Simulation summary

optB86b-vdW run on WReS3Te in P3m1 finished: volume = 19.3 Å3/atom
r²SCAN run on WRu3Al2 in P4/mmm, -1% biaxial strain in the (100) plane finished: volume = 13.7 Å3/atom
PBEsol run on ZnAg₂F₄ in I4̄, tetragonal finished: volume = 20.3 Å3/atom
r2SCAN+D4 run on ICl3 in P-1, at 2 GPa finished: volume = 26.7 Å3/atom [lab value: ICl3 (P-1) at ambient pressure: volume = 29.24 Å³/atom (123 K, diffraction)]
PBEsol run on OsPdAs in F-43m finished: volume = 15.7 Å3/atom
r²SCAN run on MgCd3Te4 in Amm2 finished: volume = 34.9 Å3/atom
HSE03 run on NbTi₅CN₅ in P3m1, trigonal finished: volume = 9.6 Å3/atom
HISS+SOC run on SnCdSSe in P6̄m2, hexagonal finished: volume = 23.8 Å3/atom